CaMg<sub>3</sub>O<sub>4</sub> in Pmmm
functional: HSE06 hybrid DFT
ρ: 3.497 g cm⁻³
average nearest-neighbor distance: 2.129 Å
lattice parameter a: 3.066 Å
b: 4.425 Å
c: 6.196 Å
average distance from the Ca site to its 6 nearest neighbors: 2.262 Å

ordered Rb<sub>0.5</sub>Na<sub>0.5</sub>Br in R-3m
functional: DFT (PBEsol)
bulk modulus: 17 GPa

TaLuO<sub>4</sub> in I4<sub>1</sub>/a
functional: HSE06 hybrid DFT
calculated electronic band gap: 6.0 eV

AgSrF<sub>4</sub> in I4/mcm
functional: SOGGA
electronic DOS in a window of about ±0.4 eV centered on the Fermi energy: 0.450 states/eV per atom

GaZnPtRh in Pmmm
functional: BLYP
E<sub>form</sub>: -0.5 eV/atom

ordered Ge<sub>0.75</sub>Si<sub>0.25</sub> in Pmma
functional: PET-MAD-S 1.6 (machine-learned potential)
volume: 22 Å3/atom

Ga<sub>2</sub>Fr<sub>2</sub>P<sub>2</sub>O in C2/m, at the lattice parameters of Fr<sub>2</sub>Ga<sub>2</sub>As<sub>2</sub>O
functional: r2SCAN+D3(BJ)
calculated lowest direct band-gap energy E<sub>dir</sub>: 1.184 eV

AgLi<sub>4</sub>NI<sub>2</sub> in Immm
functional: PET-MAD-S 1.6 (machine-learned potential)
volume: 21 Å3/atom

orthorhombic NbKO<sub>3</sub>, applied [001]–[100] shear of +3.38%
functional: r2SCAN meta-GGA
remark: without LO-TO splitting
highest-frequency Γ mode without LO–TO splitting: 612 cm^-1
experiment: unstrained NbKO3 (orthorhombic perovskite, Amm2): highest zone-centre phonon 601 cm⁻¹ (ceramic, Raman)

ordered Ga<sub>0.25</sub>Al<sub>0.75</sub>As<sub>0.25</sub>Sb<sub>0.75</sub> in R3m
functional: r2SCAN meta-GGA
volume: 28 Å3/atom

CdSr<sub>2</sub>Se<sub>2</sub>F<sub>2</sub> in P-4m2
functional: HSE06 hybrid DFT
calculated electronic band gap: 2.9 eV

La<sub>2</sub>OSeF<sub>2</sub> in R-3m
functional: evGW@r2SCAN
calculated lowest direct band-gap energy E<sub>dir</sub>: 6.440 eV